Simulation summary

Compound & Space group & Case & Theory & Remark & Result & expt. \\
\hline
TiW6 & Fmmm, no. 69 & +2.4% (001) biaxial strain & GGA-PBEsol & - & average DOS within approximately ±0.2 eV of the Fermi level 0.615 states/eV per atom; ΔE vs. the undeformed cell 25.86 meV per atom; half-trace of the in-plane stress tensor (compression negative) 10.56 GPa & - \\
fluorite-type CoSi2 & Fm-3m & +1.5% shear strain between [001] and [110] & GGA-PBE & without LO-TO splitting & ω_max(Γ) 334 cm^-1 & - \\
TaMoCo6 & P4/mmm, no. 123 & - & LDA & - & average DOS within approximately ±0.2 eV of the Fermi level 0.948 states/eV per atom; maximum local spin moment 0.000 Bohr magnetons & - \\
NaC12 & P6/mmm, no. 191 & - & vdW-DF-cx & - & average volume per atom 9.5 Å³ per atom & - \\
ordered Mg0.75Cd0.25O & Pm-3m, no. 221 & at p = 3 GPa & HSE06@PBE & - & calculated band-gap energy 2.75 eV & - \\
TiAg & P4/nmm, no. 129 & lattice fixed to that of TiCu & rSCAN & - & calculated band-gap energy 0.00 eV & - \\
zinc blende hafnium mononitride & - & -1% (110) biaxial strain & GGA-PBEsol & - & average volume per atom 14.4 Å³ per atom & unstrained HfN (Fm-3m): volume = 11.53 Å³/atom (diffraction) \\
Sr2SnTiO6 & I4/m, no. 87 & - & GGA-PBEsol & without LO-TO splitting & ω_max(Γ) 785 cm^-1 & - \\
Ga3PAs2 & Imm2, no. 44 & - & TPSS & - & calculated band-gap energy 0.86 eV & - \\
silver indium diselenide & P4/mmm, no. 123 & lattice fixed to that of AgBiSe2 & LDA & - & average DOS within approximately ±0.2 eV of the Fermi level 0.435 states/eV per atom & - \\
K2SnGeCl6 & Pm, no. 6 & -1.5% (100) biaxial strain & LDA & - & calculated band-gap energy 3.03 eV & - \\
body-centered cubic ruthenium metal & - & - & LDA & - & average DOS within approximately ±0.2 eV of the Fermi level 1.980 states/eV per atom; avg. Fermi velocity vF 3.636 10⁵ m/s & - \\
BeCe2As2Te & P-6m2 & at 1.5 GPa & RPBE+D3 & doubtful & average DOS within approximately ±0.2 eV of the Fermi level 1.936 states/eV per atom; spin polarization near the Fermi level 97.82 % & - \\
CdPb3O4 & P4mm, no. 99 & - & PBE+D3(BJ) & - & ΔHf -1.03 eV atom⁻¹ & - \\
ScMnBC & P4mm, no. 99 & - & MACE-MPA-0 (machine-learned potential) & - & average volume per atom 11.0 Å³ per atom & - \\
Al5P4Bi & I-4, no. 82 & - & HSE06@PBE & - & calculated band-gap energy 1.89 eV & - \\
NiSi2 & Fm-3m & - & GFN1-xTB (tight binding) & - & average volume per atom 15.0 Å³ per atom & volume = 13.17 Å³/atom (diffraction) \\
ordered Ge0.75Si0.25 & P3m1, no. 156 & - & rev-vdW-DF2 & - & frequency of the lowest Γ-point optical mode (negative values denote imaginary frequencies) 47.23 cm^-1 & - \\
YGaN2 & P4/mmm & - & GGA-PBEsol & - & polycrystalline shear modulus in the Voigt-Reuss-Hill approximation 106.0 GPa; E_VRH 261.7 GPa; elastic stiffness constant C11 322.3 GPa; elastic stiffness constant C12 68.05 GPa; elastic stiffness constant C13 100.8 GPa; elastic stiffness constant C33 296.1 GPa & - \\
Ti2Mo3Ni & Cm & at 1.5 GPa & GGA-PBE & - & a 9.246 angstrom; unit-cell edge length b 2.645 angstrom; c 8.436 angstrom; ρ_calc 8.060 g/cm³; nearest-neighbor distance averaged over all atoms 2.623 angstrom; shortest Mo–X distance (X in the first shell) 2.590 angstrom & - \\
In3AlNSb3 & Pmm2, no. 25 & - & GGA-PBE & - & a 4.304 angstrom; unit-cell edge length b 4.356 angstrom; c 12.28 angstrom; ρ_calc 5.416 g/cm³; nearest-neighbor distance averaged over all atoms 2.585 angstrom; shortest In–X distance (X in the first shell) 2.361 angstrom & - \\
CdSnS2 & R3m, no. 160 & under uniaxial strain of +1.5% in the [1-100] direction & LDA (VWN) & - & calculated band-gap energy 0.59 eV & - \\
MgCdH3F & Amm2 & - & r²SCAN & - & average electron effective mass 0.44 mₑ & - \\
trigonal K3NaSe2O8 & - & - & LAK & - & average volume per atom 15.5 Å³ per atom & volume = 16.29 Å³/atom (diffraction) \\
MoP & P-6m2 & - & r²SCAN & without LO-TO splitting & ω_max(Γ) 409 cm^-1 & highest zone-centre phonon = 409 cm⁻¹ (single crystal, Raman at room temperature) \\
zirconium(IV) sulfide & Fm-3m, no. 225 & - & GGA-PBE & - & ρ_calc 4.204 g/cm³; nearest-neighbor distance averaged over all atoms 2.711 angstrom; a 6.261 angstrom; mean distance d_avg of the 4 nearest atoms from the S site 2.711 angstrom & ZrS2 (phase not stated): density = 3.87 g/cm³ (hexagonal) \\
GaSbSeTe2 & R3m & - & PBE+D3(BJ) & - & ΔHf -0.21 eV atom⁻¹ & - \\
NiCu & Pm-3m, no. 221 & - & GGA-PBE & doubtful & average DOS within approximately ±0.2 eV of the Fermi level 1.240 states/eV per atom; spin polarization near the Fermi level -49.82 % & - \\
AgCuAl2S4 & I-4 & on the lattice of AgCuGa2S4 & PBE+D3 & - & calculated minimum vertical band gap 1.542 eV & - \\
TaW2Ge3Si3 & Cm & - & PET-OMAD-S (machine-learned potential) & - & frequency of the lowest Γ-point optical mode (negative values denote imaginary frequencies) 116.4 cm^-1 & - \\
tetragonal tungsten disilicide & I4/mmm, no. 139 & - & GGA-PBEsol & without LO-TO splitting & ω_max(Γ) 452 cm^-1 & WSi2 (I4/mmm): highest zone-centre phonon = 450 cm⁻¹ (film, Raman scattering) \\
Zr4Al3 & P6/mmm & -1.2% biaxial strain in the (0001) plane & PW91 & - & calculated band-gap energy 0.00 eV & unstrained Zr4Al3 (P6/mmm): band gap = 0 eV (metallic, no gap) \\